* cubic zirconium oxysulfide (P213, cubic), uniaxial strain ε = +1.5% along [111]: GGA-PBE V/N 16 Å³ per atom; vs lab value: unstrained ZrOS (P213): volume = 15.40 Å³/atom (diffraction)
* orthorhombic CaO2SeTi (Pmm2, orthorhombic): LDA ΔH_f -2.6 eV per atom
* hexagonal InTe4V (P-6m2, hexagonal), in the ferromagnetic phase: LDA (VWN) density of states within about 0.4 eV of the Fermi energy 0.835 states/eV per atom, maximum site-projected spin moment 0.000 μB
* cubic manganese disulfide (Fd-3m, cubic): LDA spin polarisation of the electronic states near the Fermi level -8.50 %, maximum site-projected spin moment 2.477 μB; vs lab value: MnS2 (Pa-3): ordered moment = 5 μB (for Mn, 4.2 K)
* ordered Cd0.75Zn0.25F2, freestanding sheet: RPBE (remark: doubtful) directionally averaged hole effective mass (harmonic mean) 6.551 m_e
* monoclinic N3Ta2Zr (C2/m, monoclinic): GGA-PBE density of states within about 0.4 eV of the Fermi energy 0.389 states/eV per atom
* In3PAs2 (P3m1), +3% biaxial strain in the (0001) plane, other dimensions held: GGA-PBE (remark: doubtful: the gap is so narrow that the bands may be crossed or inverted) calculated smallest valence-to-conduction band gap at the same k-point 0.054 eV; vs lab value: unstrained In3PAs2 (alloy, F-43m): band gap = 0.7 eV (0 K, transmission edge and photoluminescence)
* monoclinic Ag3Bi2In2 (C2/m, monoclinic): LDA calculated electronic band gap 0.0 eV